| Formula | Space group | System | Functional | Result | experiment |
|---|---|---|---|---|---|
| NaCeP₂Se₆ | P2₁/c | - | r²SCAN+D4 | lattice constant a 12.155 Å; unit cell dimension b 7.699 Å; lattice parameter c 11.710 Å; beta 111.87 ° | - |
| scheelite-type PbMoO₄ | - | - | revPBE | volume per atom 16 Å^3/atom | volume = 14.90 Å³/atom (diffraction) |
| tetragonal EuVO₄ | I4₁/amd | - | HSEsol | Eu spin moment 5.89 μB | - |
| LaPdBi | F-43m | - | rev-vdW-DF2 | formation enthalpy -1.0 eV atom⁻¹ | - |
| orthorhombic BeSiN₂ | - | - | r²SCAN+rVV10 | B0 238 GPa | - |
| rock-salt BaTe | Fm-3m | on the r2SCAN+rVV10 structure | HSE06 with spin-orbit coupling | calculated electronic band gap 2.0 eV | - |
| KB₆ | Pm3̄m | - | revTPSS | volume per atom 11 Å^3/atom | - |
| D022 VNi3 | I4/mmm | - | revPBE | lattice constant a 3.551 Å; lattice parameter c 7.254 Å | a = 3.543, c = 7.221 Å |
| skutterudite RhSb₃ | - | - | r²SCANh | shear modulus (isotropic average) 63.9 GPa; Young's modulus of a randomly oriented polycrystal 158 GPa; polycrystalline Poisson's ratio ν 0.239; elastic modulus C11 203 GPa; elastic modulus C12 50.0 GPa; elastic modulus C13 50.0 GPa | - |
| Cr₂N | P3̄1m | - | r²SCAN+D3 | volume per atom 10 Å^3/atom | volume = 9.97 Å³/atom (diffraction) |
| Ba₅In₄Te₄S₇ | Imm2 | - | PBE+D3 | calculated smallest direct band-gap energy Eg,dir 1.26 eV | band gap = 2.13 eV (optical absorption edge) |
| C-type Sc₂O₃ | - | - | vdW-DF-cx | calculated electronic band gap 3.9 eV | band gap = 6.0 eV (cubic) |
| zinc-blende CdSe | - | - | r²SCAN+D3 | shear modulus (isotropic average) 14.8 GPa; Young's modulus of a randomly oriented polycrystal 40.7 GPa; polycrystalline Poisson's ratio ν 0.374; elastic modulus C11 64.6 GPa; elastic modulus C12 48.4 GPa; elastic modulus C13 48.4 GPa | CdSe (F-43m): Young's modulus = 53 GPa (film, on GaSb (211)B substrate, nanoindentation); CdSe (P63mc): shear modulus = 15.3 GPa, Poisson's ratio = 0.37 |
| Rh₂Si | Pnma | - | SCAN | Rh spin moment 0.00 μB | - |
| CaCl2-type CaBr₂ | - | - | HSE | calculated smallest direct band-gap energy Eg,dir 5.87 eV | - |
| K₂Mo₂O₇ | P1̄ | - | B3LYP | lattice constant a 7.072 Å; unit cell dimension b 7.403 Å; lattice parameter c 7.750 Å; α 81.21 °; beta 69.32 °; unit cell angle ∠(a, b) 85.75 ° | - |
| half-Heusler MnPtSn | F4̄3m | - | r²SCAN | formation enthalpy -0.6 eV atom⁻¹ | - |
| USi2 | I41/amd | - | vdW-DF-cx | formation enthalpy -0.3 eV atom⁻¹ | formation enthalpy = -131 kJ/mol (direct-reaction calorimetry) |
| monoclinic MoO₂ | - | - | r²SCAN+D3 | Mo spin moment 0.00 μB | - |
| zinc-blende InSb | F-43m | - | HSE06+D3 | volume per atom 33 Å^3/atom | volume = 33.98 Å³/atom (diffraction) |
| rock-salt PbTe | - | - | B3LYP | volume per atom 37 Å^3/atom | volume = 29.18 Å³/atom (diffraction) |
| ferroelectric LiTaO₃ | R3c | - | GGA-PBE | calculated electronic band gap 3.8 eV | band gap = 4.7 eV |
| thenardite (Na2SO4) | Fddd | - | HSE | calculated electronic band gap 7.0 eV | - |
| Nb3Br8 | R-3m | - | BEEF-vdW | lattice constant a 7.209 Å; lattice parameter c 41.463 Å | a = 7.08, c = 38.975 Å (β) |
| alpha-AgGaO₂ | R3̄m | - | r²SCAN+D3 | elastic modulus C33 463 GPa; elastic modulus C44 12.5 GPa; elastic modulus C66 85.4 GPa | - |
| KCN | Pmmn | - | HSE06+D3 | lattice constant a 4.115 Å; unit cell dimension b 6.023 Å; lattice parameter c 5.269 Å | a = 4.192 Å (5 K, neutron powder diffraction, on the paper's own axes) |
| KV₂O₄(IO₃)₃ | Ima2 | r2SCAN-optimized structure | TASK | calculated smallest direct band-gap energy Eg,dir 2.08 eV | - |
| EuZnGeS₄ | Fddd | - | PBE+D3 | lattice constant a 12.101 Å; unit cell dimension b 20.121 Å; lattice parameter c 20.103 Å | a = 12.234, b = 20.398, c = 20.682 Å (296 K, diffraction, on the paper's own axes) |
| CaZn₂N₂ | P3̄m1 | - | MS2 | lattice constant a 3.436 Å; lattice parameter c 5.958 Å | a = 3.464, c = 6.01 Å (powder X-ray diffraction) |
| NH6AsO4 | I-42d | - | vdW-DF-cx | lattice constant a 7.593 Å; lattice parameter c 7.867 Å | a = 7.699, c = 7.729 Å (tetragonal KDP type, 298 K) |
| PbCu2O2 | C2/c | on the r2SCAN structure | CAM-B3LYP | calculated smallest direct band-gap energy Eg,dir 4.69 eV | band gap = 1.7 eV (powder, optical measurement) |
| CoTiO3 | R-3 | - | r²SCANh | Co spin moment 2.58 μB | ordered moment = 3.08 μB (for Co, at 1.5 K, by neutron diffraction, on a powder) |